Simulation summary

orthorhombic NdNiAl2 (Cmcm, No. 63), +2% [001] uniaxial strain; BEEF-vdW; electronic DOS in a window of about ±0.2 eV centered on the Fermi energy: 1.113 states/eV per atom; spin polarisation near the Fermi level: 51.02 %; maximum local spin moment: 3.227 μB
triclinic LaCoInGaBi (P1, No. 1); BEEF-vdW (remark: doubtful: it includes the strain energy of another functional's geometry); E_form: -0.30 eV atom⁻¹
Sn3Si3N8 (C2), +0.5% uniaxial strain along [001]; hybrid DFT (HSE06); mean atomic volume: 12.0 Å³ per atom
cubic double perovskite ScPb2TaO6; hybrid DFT (HSE06); calculated band gap: 3.65 eV
hexagonal Sn6CuTe2 (P-62m, No. 189); hybrid DFT (HSE06); electronic DOS in a window of about ±0.2 eV centered on the Fermi energy: 0.423 states/eV per atom
perfluoronaphthalene (C10F8), pressure: 1 GPa; DSH; calculated direct band gap: 5.802 eV
monoclinic Mn2Ir (C2/m, No. 12); PET-OMat-S (machine-learned potential); Voigt–Reuss–Hill shear modulus: 158.1 GPa; E_VRH: 394.4 GPa; VRH Poisson's ratio: 0.247; longitudinal acoustic velocity (polycrystalline average): 5.800 km/s; aggregate shear-wave velocity V_S: 3.361 km/s; Θ_D (elastic): 485.8 K
rhombohedral LaFeO3 (R-3c); SevenNet-0 (machine-learned potential); mean atomic volume: 12.5 Å³ per atom [experimental value: LaFeO3 (Pnma): volume 12.10 Å³/atom (50 K, diffraction)]
Si3Ge7 (I-4m2); DFT (r2SCAN); mean atomic volume: 21.9 Å³ per atom
tetragonal CaRhPdGe2 (I-4m2, No. 119); DFT (PBEsol); E_form: -0.76 eV atom⁻¹
CdSnSeTe, isolated sheet, in-plane strain: +1%, biaxial; PET-OMat-S (machine-learned potential); energy relative to the unstrained structure: 0.674 meV atom⁻¹; mean normal membrane stress (tension positive): 0.261 N/m
trigonal BaNbAs2O8 (P-3m1, No. 164); PBEsol+DMFT; calculated band gap: 0.00 eV
tetragonal Y2CoPt3Si4 (P-4m2, No. 115); DFT (r2SCAN); incompressibility: 161 GPa
orthorhombic PdAl (Cmcm, No. 63), lattice parameters set to AuAl values; DFT-LDA; electronic DOS in a window of about ±0.2 eV centered on the Fermi energy: 0.415 states/eV per atom; average Fermi velocity: 7.907 10⁵ m/s
beta-NaFeO2-type ZnGeN2, +2.25% [100] uniaxial strain; hybrid DFT (HSE06); calculated direct band gap: 3.176 eV [experimental value: unstrained ZnGeN2 (Pna21): band gap 3.42 eV (powder)]
Co3PtAl4 (Im-3m); MS-B86bl; mean atomic volume: 12.4 Å³ per atom
trigonal ordered LiTaSe0.5Te1.5 (P3m1, No. 156), pressure: 4 GPa; DFT (PBEsol); a: 3.582 angstrom; unit cell dimension c: 14.18 angstrom; ρ_calc: 8.826 g/cm3; average nearest-neighbour interatomic distance: 2.692 angstrom
Ti2Ir3CuSi4 (P-4m2); hybrid DFT (HSE06) (remark: without LO-TO splitting); ω_max(Γ): 452 cm^-1
orthorhombic Ni2AuSn (Ama2, No. 40), pressure: 4 GPa; DFT-LDA; electronic DOS in a window of about ±0.2 eV centered on the Fermi energy: 0.654 states/eV per atom
Co2NiPd (P4/nmm); MS1 (remark: doubtful: it includes the strain energy of another functional's geometry); E_form: -0.05 eV atom⁻¹
tetragonal LiAgSnN2 (P-4m2, No. 115); DFT-LDA; incompressibility: 106 GPa
triclinic C6H6Cl6FeO9Ru2 (P-1, No. 2); DD-RSH-CAM; calculated band gap: 6.02 eV
tetragonal Pb2ZrSnO6 (P4/mmm, No. 123); DD-PBE0; calculated band gap: 3.52 eV
Ca2Pd4As3Sb (P-4m2); PET-OMat-S (machine-learned potential); single-crystal elastic constant C44: 17.78 GPa; VRH Poisson's ratio: 0.406; longitudinal acoustic velocity (polycrystalline average): 3.929 km/s; aggregate shear-wave velocity V_S: 1.563 km/s; Θ_D (elastic): 193.2 K